First-principles data

| crystal | space group | system | expt. | functional | remark | result |
|---|---|---|---|---|---|---|
| Rh5Ga2Al | Pbam | - | - | DFT-r2SCAN | - | root-mean-square Fermi velocity 2.63 10⁵ m/s; plasma frequency along a 2.83 eV; plasma frequency along b 2.08 eV; plasma frequency along c 3.31 eV |
| SrMg2Rh | Cmcm | (010) face | - | DFT-r2SCAN | - | work function 2.31 eV |
| Pb4SnTeS4 | R3m | - | - | DFT-HSE06 | - | theoretical least direct gap 0.65 eV; theoretical band gap with spin-orbit coupling 0.20 eV |
| Pd5Al6 | P-3m1 | - | - | DFT-r2SCAN | - | volume 15.0 Å³ per atom |
| CrNi3Sb4 | P-3m1 | - | - | DFT-r2SCAN | - | shear modulus 53 GPa; Young's modulus 137 GPa |
| CdZnGe2P4 | I-4 | (211) face | - | DFT-r2SCAN | - | surface energy 0.88 J/m² |
| AuInSe2 | I-42m | (001) face | - | r²SCAN+rVV10 | - | surface energy 0.20 J/m² |
| Sc2Fe2C3 | C2/m | He_i | - | DFT-r2SCAN | - | change of the cell's net moment with one He atom added 0.00 μB |
| MgSi | P21/m | - | - | DFT-PBEsol | - | net magnetic moment 0.00 μB per atom |
| Nb3TeBr3Cl4 | P3m1 | - | - | DFT-HSE06 | - | theoretical band gap 1.59 eV |
| Sr2Pt4As2P | I-4m2 | element: H | - | DFT-r2SCAN | - | mean binding energy of H in the voids -0.22 eV; swelling on filling with H 7.3 %; H atoms taken up per formula unit 4 |
| ScZrMnCo3 | R3m | (10-14) face | - | DFT-r2SCAN | - | surface energy 2.18 J/m² |
| Sc2Ge2O7 | P-1 | no spin | - | r²SCAN+rVV10 | - | volume 12.3 Å³ per atom |
| NbCoRu | I4mm | - | - | DFT-r2SCAN | - | largest atomic moment 1.81 μB; magnetisation 0.50 T; size of the spin polarisation at Fermi level 73 %; lead of parallel spins over the best other order 10 meV per magnetic atom |
| Mo3N2 | R-3m | - | - | DFT-r2SCAN | - | formation energy -0.43 eV per atom |
| Fe3Al | Fm-3m | (110) surface | - | DFT-r2SCAN | - | adsorption energy of H by r2SCAN -0.77 eV; adsorption energy of CH3 by r2SCAN 0.20 eV; adsorption energy of H less that of CH3 by r2SCAN -0.98 eV |
| ErCuW2O8 | P-1 | V_O^{×} | - | DFT-HSE06 | 4f moments left out | change of the net moment by a vacancy 0.00 μB |
| Co2Ni13 | P-1 | - | - | DFT-r2SCAN | - | density 9.26 g/cm³; energy above competing phases 8 meV/atom; cohesive energy 4.66 eV/atom; states at Fermi level 1.03 per eV per atom |
| Li2ZnCl4 | Pnma | - | - | r²SCAN+rVV10 | - | bulk modulus 28 GPa |
| Sc2Ti3Si4 | P21/c | - | - | r²SCAN+rVV10 | - | shear modulus 92 GPa; Young's modulus 225 GPa |
| half-Heusler VCoSb | - | (111) face | - | DFT-r2SCAN | - | surface energy 1.45 J/m² |
| PbGe7 | P-43m | - | - | r²SCAN+rVV10 | - | net magnetic moment 0.00 μB per atom |
| Y3InO6 | R-3 | - | Y1.5In0.5O3 (alloy, Ia-3): band gap 4.7 eV (film, UV-vis transmission) | DFT-HSE06 | - | theoretical least direct gap 5.39 eV; density 5.51 g/cm³; energy above competing phases 8 meV/atom |
| Rb2AgNbS4 | Fddd | - | - | a fit to the RPA's screening (on r²SCAN's bands) | - | inverse range of the screening 1.20 Å⁻¹ |
| WPd4 | R-3m | - | - | DFT-r2SCAN | - | density 13.45 g/cm³; energy above competing phases 102 meV/atom; cohesive energy 4.87 eV/atom; states at Fermi level 1.08 per eV per atom |
| orthorhombic perovskite LaYO3 | - | (121) face | - | DFT-r2SCAN | - | surface energy 1.13 J/m² |
| Rh2Cu | P-3m1 | - | - | r²SCAN+D4 | - | shear modulus 115 GPa; Young's modulus 297 GPa |
| Mg6SiO8 | Fm-3m | - | - | DFT-r2SCAN | - | electronic permittivity by r2SCAN 2.87 |
| MgCu5Ga7 | Imm2 | - | - | DFT-r2SCAN | - | density 7.29 g/cm³; energy above competing phases 62 meV/atom; cohesive energy 3.24 eV/atom; states at Fermi level 0.25 per eV per atom |
| Fe6CoGe | R-3m | - | - | DFT-r2SCAN | - | density 8.22 g/cm³; energy above competing phases 27 meV/atom; states at Fermi level 0.46 per eV per atom |
| PdAu4 | R-3m | - | - | DFT-r2SCAN | - | net magnetic moment 0.00 μB per atom |
| Cu2ZnSiSe3S | Cm | (010) face | - | DFT-r2SCAN | on (010), C next to Cu and Zn, H to Se | energy of CH4's fragments side by side in r2SCAN 1.04 eV |